Computed values

compound	symmetry	case	functional	remark	result	experiment
SnGeSi2O8	C2/m	-	PET-OMAD-S (machine-learned potential)	-	softest optical mode frequency at q = 0 (negative if unstable) 149.2 cm⁻¹; average lattice thermal conductivity at 300 K 23.79 W/(m·K); direction-averaged lattice contribution to the thermal conductivity at 300 K with every element isotopically pure 24.79 W/(m·K)	-
TiPd	P4/nmm	-	r2SCAN meta-GGA	doubtful	average electron speed at the Fermi level 2.335 10⁵ m/s	-
GaAlNAs	Cc	lattice parameters set to GaAlNP values	DD-RSH-CAM	-	computed minimum direct band gap 2.253 eV	-
Zn3V2O8 (zinc orthovanadate)	P-1	-	r2SCAN meta-GGA	-	softest optical mode frequency at q = 0 (negative if unstable) 61.88 cm⁻¹	-
HgCd3S3Se	R3m	-	HSE06 hybrid DFT	-	computed electronic band gap 1.21 eV	-
Al4P2AsSb	P-4m2	-	DFT-LDA	-	cell volume per atom 22.5 Å³ per atom	-
ScMoV4	F-43m	-	r²SCAN+rVV10	-	average DOS within approximately ±0.2 eV of the Fermi level 1.907 states/eV per atom	-
Nb4C3N	P4/mmm	-	GGA-PBEsol	-	cell volume per atom 10.9 Å³ per atom	-
TaAl	P213	-	HSE06 hybrid DFT	-	computed electronic band gap 0.00 eV	TaAl (phase not stated): band gap = 0 eV (metallic, no gap)
CdHgSe2	P3m1	2 + 2 superlattice	GGA-PBEsol	-	κ_lat ⊥ c at 300 K 1.608 W/(m·K)	-
InAlWO6	P-31c	-	r2SCAN meta-GGA	-	computed minimum direct band gap 3.301 eV	-
alpha-CF4	C2/c	-	PET-OMAD-S+D3(BJ) (machine-learned potential)	-	cell volume per atom 14.8 Å³ per atom	volume = 13.32 Å³/atom (diffraction)
Sr2InO3F	P4/nmm	on the lattice of Ba2InO3F	r2SCAN meta-GGA	without LO-TO splitting	highest optical phonon frequency at Γ 573 cm⁻¹	-
NiIn6	P4/mmm	-	SevenNet-0 (machine-learned potential)	-	cell volume per atom 24.1 Å³ per atom	-
Ta8Si3C	P422	-	HSE06 hybrid DFT	-	cell volume per atom 15.2 Å³ per atom	-
Na2CdGeSe4	I-4	-	PET-MAD-S 1.6 (machine-learned potential)	-	E_f -0.85 eV/atom	-
Au2CdSiSeTe3	Cm	-	GGA-PBEsol	-	cell volume per atom 28.6 Å³ per atom	-
SrCaSb2O4Cl2	Amm2	-	HISS+SOC	-	v_t (polycrystal) 2.052 km s⁻¹; Debye temperature from elastic constants 262.6 K	-
CaRh3SnGe	P-6m2	-	HSE06 hybrid DFT	without LO-TO splitting	highest optical phonon frequency at Γ 271 cm⁻¹	-
Ta2WTi	F-43m	-	r2SCAN meta-GGA	-	mass per unit volume 14.43 g cm⁻³; average nearest-neighbor distance 2.810 Å; unit-cell parameter a 6.489 Å; mean bond length between the Ti site and its 8 nearest neighbours 2.810 Å	-
Zr2TiRh	P4/mmm	-	LAK	-	average DOS within approximately ±0.2 eV of the Fermi level 1.179 states/eV per atom; average electron speed at the Fermi level 2.781 10⁵ m/s	-
Ag2SbAlTe4	I-4	-	HSE06 hybrid DFT	-	computed minimum direct band gap 1.410 eV; direction-averaged hole mass m_h (harmonic mean) 0.463 m0	-
Cs4TeSe	P4/mmm	-	GGA-PBEsol	doubtful	direction-averaged hole mass m_h (harmonic mean) 1.899 m0	-
Mg6Pd2Ga	P-3m1	-	PET-MAD-S 1.6 (machine-learned potential)	-	C44 14.90 GPa; Poisson's ratio (Voigt–Reuss–Hill average) 0.342; polycrystalline P-wave velocity 4.430 km s⁻¹; v_t (polycrystal) 2.172 km s⁻¹; Debye temperature from elastic constants 277.2 K	-